Computed values

- SiCO4 in C2221, -3.6% uniaxial strain along [001]: MACE-MPA-0 (machine-learned potential) average volume per atom 10 Å3/atom
- intermetallic HfCd₂ in P6₃/mmc, (0001) biaxial strain, ε = +1%: PBEsol average volume per atom 20 Å3/atom
- rock-salt TaC in Fm-3m: PET-OMat-S (machine-learned potential) average volume per atom 11 Å3/atom; vs expt.: volume = 11.04 Å³/atom (diffraction)
- ordered Al₀.₇₅In₀.₂₅P in P-43m: PBE+D3(BJ) frequency of the lowest Γ-point optical mode (negative values denote imaginary frequencies) 90.49 cm^-1
- L12 Ni₃Au: PBEsol average volume per atom 12 Å3/atom
- ordered AlP₀.₂₅As₀.₇₅ in R3m, (0001) biaxial strain, ε = +3%: PBEsol strain along the (0001) plane normal -1.522 %
- magnesium mercury zinc sulfide MgHg₃Zn₂S₆ in P3m1, keeping the CdHg₃Zn₂S₆ lattice: PW91 calculated minimum direct band gap 0.270 eV
- ordered RuBr₁.₅I₁.₅ in Amm2, (100) biaxial strain, ε = +1.6%: PBE+D3(BJ) first-shell Br bond distance (max.) 2.547 Å, strain along the (100) plane normal -0.366 %
- intermetallic La₆PbSn in P4/mmm: r2SCAN ΔEf -0.5 eV per atom
- Mn6Ga5Si2 in P-62m: PBE total magnetic moment per atom 1.1 Bohr magnetons per atom
- intermetallic Ni₂Cu₃Al₃ in C2/m: LDA average volume per atom 12 Å3/atom
- ordered GaP₀.₅As₀.₂₅Sb₀.₂₅ in Pmm2: LDA (remark: doubtful: it includes the strain energy of another functional's geometry) ΔEf -0.3 eV per atom
- SnZn3Te4 in P4/mmm, at 1 GPa: PBE average volume per atom 26 Å3/atom
- platinum titanium silicide PtTiSi₂ in Pmn2₁: PET-OMat-S (machine-learned potential) compression modulus 146 GPa
- zirconium titanium vanadium nitride ZrTiVN₃ in P3m1, (11-20) biaxial strain, ε = -3%: MACE-MPA-0 (machine-learned potential) E_strained − E_unstrained 26.66 meV per atom, direction-averaged in-plane stress σip (positive for tension) -15.05 GPa
- scandium lead niobium oxide ScPb₂NbO₆ in Amm2, (001) biaxial strain, ε = -1%: PBE0 (remark: doubtful: the step to a band edge, which was taken from another method's bands, may not hold here) calculated energy band gap 4.5 eV; vs expt.: unstrained ScPb2NbO6 (alloy, Pm-3m): band gap = 3.2 eV (optical absorption edge)
- lead titanium tin oxide Pb₂TiSnO₆ in P4/mmm: SCAN (remark: doubtful) electron effective mass m* 0.76 m_0
- Sc3GaSi in Pm-3m: PBE average volume per atom 25 Å3/atom
- Ba₂CuTeSe₆ in I4/m, external pressure of 1.5 GPa: r2SCAN average volume per atom 28 Å3/atom
- InGa2As2Sb in P3m1, -1.2% uniaxial strain along [1-100]: PBEsol average volume per atom 26 Å3/atom
- intermetallic Zn₃Bi₂ in Pn-3m: PBE ΔEf 0.2 eV per atom
- α-NiS in P63/mmc, +1.2% biaxial strain in the (0001) plane: r2SCAN calculated energy band gap 0.0 eV; vs expt.: unstrained NiS (hexagonal NiAs-type, low-temperature phase, P63/mmc): band gap = 0.15 eV (single crystal, optical reflectivity)
- intermetallic YPdBi in F-43m, keeping the YNiBi lattice: r2SCAN shear modulus (VRH average) 55.76 GPa, modulus of elasticity (Hill average) 147.6 GPa, elastic tensor component C11 213.1 GPa, elastic tensor component C12 102.2 GPa, elastic tensor component C44 55.96 GPa
- cesium lanthanum titanium telluride CsLaTi₂Te₆ in P-6m2: SevenNet-l3i5 (machine-learned potential) frequency of the lowest Γ-point optical mode (negative values denote imaginary frequencies) -55.70 cm^-1
- Li₄HgGeO₄ in C2/m, external pressure of 3 GPa: SevenNet-0 (machine-learned potential) average volume per atom 11 Å3/atom
- cubic SrTiO3 in Pm-3m, +1.5% uniaxial strain along [111]: SevenNet-l3i5 (machine-learned potential) average volume per atom 12 Å3/atom; vs expt.: unstrained SrTiO3 (Pm-3m): volume = 11.85 Å³/atom (diffraction)
- potassium sodium manganese fluoride KNaMn₂F₇ in Imma: PBE+U unit-cell parameter a 7.544 Å, unit-cell edge length b 10.67 Å, cell length c 8.215 Å
- FePI in Pmn2₁, uniaxial strain ∥ [010]: +2%: PBEsol calculated minimum direct band gap 0.606 eV
- tantalum titanium silicide TaTi₃Si₄ in Pmmm: PBE unit-cell parameter a 3.594 Å, unit-cell edge length b 4.403 Å, cell length c 7.569 Å, ρ 6.057 g/cc, nearest-neighbor distance averaged over all atoms 2.603 Å, shortest Ti–neighbor distance in the first coordination shell 2.584 Å
- iron oxide Fe₂O₃ in R-3c, uniaxial strain ∥ [1-100]: +1%: CHGNet 0.3.0 (machine-learned potential) average volume per atom 11 Å3/atom; vs expt.: unstrained Fe2O3 (R-3c): volume = 10.06 Å³/atom (diffraction)
- neodymium yttrium lutetium oxide NdYLu₂O₆ in R32: SevenNet-l3i5+D3(BJ) (machine-learned potential) frequency of the lowest Γ-point optical mode (negative values denote imaginary frequencies) -166.6 cm^-1
- In₃P₂As in I-4m2: MS2 calculated minimum direct band gap 0.806 eV